Calculated properties

NaH2N (Pmmn, orthorhombic)
functional: PBEsol
remark: without LO-TO splitting
top optical phonon: 3350 cm-1
lab value: NaH2N (Fddd): highest zone-centre phonon = 3261 cm⁻¹ (powder, 295 K, Raman spectroscopy)

YN (P63/mmc)
functional: DD-r2SCANH
computed band gap: 1.9 eV
lab value: YN (Fm-3m): band gap = 1.5 eV

AlPt4Ti (Cmmm, orthorhombic), +3% (001) biaxial strain
functional: r²SCAN
volume: 15 Å³/atom

TaB2 (R-3m, rhombohedral)
functional: PET-OMAD-S (machine-learned potential)
bulk modulus: 240 GPa
lab value: TaB2 (AlB2-type hexagonal, P6/mmm): bulk modulus = 336.3 GPa (powder, equation of state from high-pressure X-ray diffraction)

SrTlAlTeSe3 (Aem2)
functional: r2SCAN+D3(BJ)-ATM+SOC
computed band gap: 0.4 eV

Hf3CN (R3m, rhombohedral)
functional: HSE06
computed band gap: 0.0 eV

RbHS (P2_1/m, monoclinic), -0.75% (010) biaxial strain
functional: PBEsol
computed band gap: 3.1 eV

NbTaMg4N6 (Cm, monoclinic), biaxially strained by +2.4% in the (100) plane, cell otherwise fixed
functional: HSE06
computed smallest direct gap: 3.998 eV

Cd2Zn2S3Se (Pm), on the lattice of Mg2Zn2S3Se
functional: r2SCAN+D4
mean electronic relative permittivity: 5.643
long-wavelength refractive index (mean over directions): 2.376

Zn2HgCdS4 (R3m, rhombohedral)
functional: r²SCAN
computed smallest direct gap: 1.131 eV

theta-Al2Cu (I4/mcm)
functional: r²SCAN
lowest optical phonon at the zone centre (negative if imaginary): 148.1 cm⁻¹

HfZrB4 (P6/mmm)
functional: RPA@r2SCAN
energy of formation: -1.0 eV/atom

Cu2Pt (Fm-3m, cubic)
functional: EAM (force field)
volume: 14 Å³/atom

Cu2BeGeTe4 (I-42m, tetragonal)
functional: r2SCAN+SOC
density of states within about 0.4 eV of the Fermi level: 0.182 states/eV per atom

CdSrOSe (P6_3mc, hexagonal)
functional: PBEsol
elastic Debye temperature: 246.2 K

Ga2AlAs3 (P3m1), +3.6% biaxial strain in the (0001) plane
functional: PET-OMat-S (machine-learned potential)
volume: 25 Å³/atom

ZnCa4O5 (I4, tetragonal)
functional: MACE-MPA-0+D3(BJ) (machine-learned potential)
shear modulus (Hill average): 68.51 GPa
Young's modulus (Hill average): 170.5 GPa
elastic constant C11: 213.9 GPa
elastic constant C12: 83.45 GPa
elastic constant C13: 57.94 GPa
elastic constant C33: 180.7 GPa

LiH (R3m, rhombohedral), -4.5% (0001) biaxial strain
functional: r2SCAN+D4
remark: without LO-TO splitting
top optical phonon: 1242 cm-1
lab value: unstrained LiH (Fm-3m): highest zone-centre phonon = 592.4 cm⁻¹

CaMg5As4 (P-3m1), -3% biaxial strain in the (10-10) plane
functional: PBEsol
energy relative to the unstrained cell: 12.77 meV/atom
mean in-plane stress, positive in tension: -3.241 GPa

Li2ScTlS2Se2 (P1), -2.25% uniaxial strain along [010], other dimensions held
functional: vdW-DF-cx
computed band gap: 1.6 eV

AlGaInBAsN3 (P1, triclinic)
functional: optB88-vdW
remark: doubtful: it includes the strain energy of another functional's geometry
energy of mixing from InGaAlBAs4 and InGaAlBN4 in the I-4 structure: 217.7 meV/atom

AlAs, +1% (111) biaxial strain
functional: r²SCAN
energy relative to the unstrained cell: 2.420 meV/atom
mean in-plane stress, positive in tension: 1.669 GPa

SnCaF6 (Fm-3m, cubic)
functional: LAK
energy of formation: -3.4 eV/atom

SnGeSSe (R3m, rhombohedral), +1.5% (0001) biaxial strain
functional: r²SCAN
strain normal to the (0001) plane: -2.588 %

Fe3RuSi4 (Im-3m)
functional: r²SCAN
bulk modulus: 268 GPa

Hg2Cd2STe3 (P3m1, trigonal)
functional: vdW-DF3-opt1
volume: 32 Å³/atom

ZnCN2 (I-42d, tetragonal), -1% [110] uniaxial strain
functional: PBEsol
static permittivity: 7

SnAs4Se7 (P-3m1, trigonal)
functional: TASK
mean electron mass: 0.21 m_e

BiNiLa (F-43m, cubic)
functional: WC
hole mass (harmonic mean over directions): 0.154 m_e

Al2BaS4 (I422, tetragonal)
functional: PBEsol
computed smallest direct gap: 3.817 eV
lab value: Al2BaS4 (cubic, Pa-3): band gap = 4.1 eV

L12 Fe3Ga (Pm-3m)
functional: rMS-RPBEl
volume: 12 Å³/atom
lab value: volume = 12.45 Å³/atom (diffraction)

Pt2Mn (Immm, orthorhombic)
functional: OFR2
remark: not the ground state
density of states within about 0.2 eV of the Fermi level: 1.044 states/eV per atom
mean Fermi velocity: 3.631 10⁵ m/s
spin polarisation near the Fermi level: 41.58 %
largest spin moment on one atom: 3.619 μB